We ran HSE06@PBE on a sheet of 1T-HfS2 [P-3m1] (3 layers) and found that its E_vac − E_CBM is 4.86 eV.
When a 2D sheet of ordered GaTe0.5Se0.5 [R3m, no. 160] (1-layer) is calculated with PBE+D3 (remark: doubtful), the E_vac − E_CBM is 4.17 eV.
We ran PBEsol on the (11-20) surface of InGaPSb [R3m] (6.4 Å film) and found that its E_vac − E_CBM is 4.62 eV.
When the PbSnSTe(11-20) surface [R3m, no. 160] (4.4 Å slab) is calculated with PBE, the E_vac − E_CBM is 3.45 eV.
We ran revPBE on the ordered Mg0.75Zn0.25O(11-20) surface [P3m1, no. 156] (8.0 Å slab) and found that its E_vac − E_CBM is 2.31 eV.
Measurements on InSe (layered, R3m) find an electron affinity of 4.45 eV (few layers). We ran PBE0@PBE on a 2D sheet of gamma-indium monoselenide (2-layer-thick film) and found that its E_vac − E_CBM is 4.10 eV.
We ran AM05 on the InScO3(001) surface [C2/m, no. 12] (13.1 Å slab) and found that its E_vac − E_CBM is 3.63 eV.
We ran HSE06 on the (110) surface of sinoite (disilicon dinitride oxide) (9.4 Å slab) and found that its E_vac − E_CBM is 2.52 eV.
When an As-on-S substitution in a sheet of ordered AlSe0.5S0.5 (1 out of 8) is calculated with PBEsol, the E_vac − E_CBM is 5.19 eV.
Experimentally, ZrO2 (phase not stated) has an electron affinity of 2.5 eV. We ran RPBE on the monoclinic zirconium dioxide(010) surface [P2_1/c, no. 14] (10.5 Å slab) and found that its E_vac − E_CBM is 0.97 eV.
We ran LAK on the ordered Cd0.4Hg0.6Se0.2Te0.8(100) surface [Imm2, no. 44] (4.6 Å slab) and found that its E_vac − E_CBM is 3.57 eV.
We ran PBEsol on the ordered Si0.5Ge0.5(11-20) surface [P3m1, no. 156] (H-capped slab of thickness 7.9 Å) and found that its E_vac − E_CBM is 3.43 eV.
We ran PBE on the (110) surface of Ba2YNbO6 [Fm-3m] (12.0 Å film) and found that its E_vac − E_CBM is 2.74 eV.
We ran PBEsol on the ordered Sc0.75In0.25N(010) surface [C2/m, no. 12] (8.0 Å slab) and found that its E_vac − E_CBM is 3.38 eV.
When a (010)-oriented film of BaSnS2 (around 12 angstroms thick, outermost barium swapped out for strontium) is calculated with PBEsol, the E_vac − E_CBM is 2.40 eV.
When the (11-20) surface of MgZnO2 [R3m] (6.4 Å film) is calculated with LDA, the E_vac − E_CBM is 3.84 eV.
When the YScN2(010) surface [C2/m, no. 12] (6.6 Å slab) is calculated with PBEsol, the E_vac − E_CBM is 2.17 eV.
When the GaBAs2(11-20) surface [R3m, no. 160] (7.5 Å slab) is calculated with PBE, the E_vac − E_CBM is 4.34 eV.
We ran PBE+D3 on the ordered Sn0.5Ge0.5O2(110) surface [I4_1md, no. 109] (4.7 Å slab) and found that its E_vac − E_CBM is 6.11 eV.
When the SnGeSi4(010) surface [Cm, no. 8] (H-capped slab of thickness 6.0 Å) is calculated with HSE06, the E_vac − E_CBM is 3.03 eV.
We ran r2SCAN+rVV10 on a sheet of Hf2Se3S and found that its E_vac − E_CBM is 5.05 eV.
When the Ge2SiN4(010) surface [P2_1/m, no. 11] (7.6 Å slab) is calculated with PBEsol, the E_vac − E_CBM is 5.00 eV.
We ran PBE0@PBE on the ordered GaP0.5As0.5(11-20) surface [P3m1, no. 156] (7.8 Å slab) and found that its E_vac − E_CBM is 3.22 eV.
We ran HSE06 on a 2D sheet of HfSTe (remark: doubtful) and found that its E_vac − E_CBM is 4.49 eV.
We ran LDA on a 2D sheet of GeO (germanium monoxide) [P4/nmm, no. 129] (5-layer-thick film) and found that its E_vac − E_CBM is 4.15 eV.
Experiment gives SiO2 (amorphous) an electron affinity of 0.9 eV (298 K). When the α-cristobalite silica(001) surface (8.8 Å slab) is calculated with HSE06@PBE, the E_vac − E_CBM is 3.92 eV.
We ran WC on the (11-20) surface of HgSnCO [R3m] (7.2 Å film) and found that its E_vac − E_CBM is 4.32 eV.
We ran PBEsol on the rosiaite-type calcium metaantimonate(11-20) surface (7.9 Å slab) and found that its E_vac − E_CBM is 5.44 eV.
We ran HSE06 on a 2D sheet of ZrSSe and found that its E_vac − E_CBM is 4.97 eV.
When a 2D sheet of ScBi2SbTe6 [Cm, no. 8] (1-layer) is calculated with HSE06 (remark: doubtful), the E_vac − E_CBM is 3.82 eV.
When a (0001)-oriented film of MgTiO3 (magnesium titanate) (around 9 angstroms thick, outermost magnesium swapped out for tin) is calculated with r2SCAN+rVV10, the E_vac − E_CBM is 3.03 eV.
When the KYS2(11-20) surface [R-3m, no. 166] (10.1 Å slab) is calculated with r2SCAN+D3(BJ), the E_vac − E_CBM is 2.26 eV.